formula, symmetry, case, method, volume [Å³ per atom], experiment
zinc-blende BP, F-43m, "ε_[111] = -1%, uniaxial", DFT (LDA), 11.3, unstrained BP (F-43m): volume 11.77 Å³/atom (diffraction)
fluorite-type ScH2, Fm-3m, -, PET-OMAD-S (machine-learned potential), 8.8, volume 9.12 Å³/atom (diffraction)
3C-SiC, -, at p = 5 GPa, Tersoff (force field), 10.1, SiC (F-43m) at ambient pressure: volume 10.35 Å³/atom (diffraction)
SrZn5, P6/mmm, -, DFT (LDA), 16.9, SrZn5 (Pnma): volume 19.59 Å³/atom (diffraction)
Os, P63/mmc, at 4.5 GPa, DFT (PBE), 14.1, Os (P63/mmc) at ambient pressure: volume 13.98 Å³/atom (diffraction)
ordered Zr0.5Ti0.5Si2, F222, -, DFT (PBE), 15.6, -
C, R-3m, -1.2% biaxial strain in the (0001) plane, rev-vdW-DF2, 8.6, "unstrained C (Fd-3m): volume 5.67 Å³/atom (293 K, diffraction)"
CaAlSiH, P3m1, -3% biaxial strain in the (0001) plane, PBEsol+D3, 16.0, -
2H-SnS2, P-3m1, +1% biaxial strain in the (0001) plane, r2SCAN+D3(BJ), 23.2, -
L12 Zr3Al, -, at p = 8 GPa, EAM (force field), 20.7, Zr3Al (Pm-3m) at ambient pressure: volume 21.18 Å³/atom (diffraction)
MoRu2Al, P4/mmm, -, SevenNet-0 (machine-learned potential), 14.3, -
Ru2CuAl, Fm-3m, -, PET-MAD-S 1.6 (machine-learned potential), 13.0, -
α-Sn, Fd-3m, -1% biaxial strain in the (001) plane, DFT (PBE), 36.9, unstrained Sn (Fd-3m): volume 34.19 Å³/atom (diffraction)
NaZnN, F-43m, -, WC, 12.2, -
Au2S, Pn-3m, at p = 1 GPa, DFT (PBEsol), 23.6, Au2S (Pn-3m) at ambient pressure: volume 21.09 Å³/atom (diffraction)
AlB2-type TaB2, P6/mmm, -, DFT (PBE), 9.2, volume 8.90 Å³/atom (diffraction)